Calculations on LiGaSe2 (I-42d) with rev-vdW-DF2 yield an average volume per atom of 24 Å³/atom. When LiGaSe2 (Pna21) is measured, the volume is 22.98 Å³/atom (diffraction).
With r2SCAN, we obtain for SrSiN2 (Cmce) an average volume per atom of 14 Å³/atom. As measured, SrSiN2 (P21/c) has a volume of 13.71 Å³/atom (150 K, diffraction).
With HSE06+D3, we obtain for Al2S2ClBr (Cm) an average volume per atom of 27 Å³/atom.
With r2SCAN, we obtain for BaSrCaWO6 (I-4) an average volume per atom of 14 Å³/atom.
Calculations on Li2H6PtO6 (P-3) (-1.5% biaxial strain in the (0001) plane) with rVV10 yield an average volume per atom of 7 Å³/atom.
Calculations on BePb2SSe2 (P-3m1) with r2SCAN yield an average volume per atom of 23 Å³/atom.
Calculations on LaHTeSe (Pm) with LDA yield an average volume per atom of 25 Å³/atom.
With LDA, we obtain for VIr2Rh (P4/mmm) (-1% biaxial strain in the (110) plane) an average volume per atom of 13 Å³/atom.
With rVV10, we obtain for ordered MoSe1.75S0.25 (Cm) an average volume per atom of 22 Å³/atom.
Calculations on NaLi3B2F10 (C2/m) with BEEF-vdW yield an average volume per atom of 11 Å³/atom.
Calculations on Sc2S3 (R-3) (at 0.5 GPa) with AM05 yield an average volume per atom of 21 Å³/atom.
Calculations on HfV4W (F-43m) with PBEsol yield an average volume per atom of 15 Å³/atom.
With PBEsol, we obtain for FeCo3B2 (Fmm2) an average volume per atom of 8 Å³/atom.
With optB88-vdW, we obtain for CaAg2S2 (P-3m1) an average volume per atom of 21 Å³/atom.
With PBEsol, we obtain for ordered Hg0.2Cd0.8Se (I-4) an average volume per atom of 28 Å³/atom.
With r2SCAN, we obtain for WNiP (P-62m) an average volume per atom of 12 Å³/atom.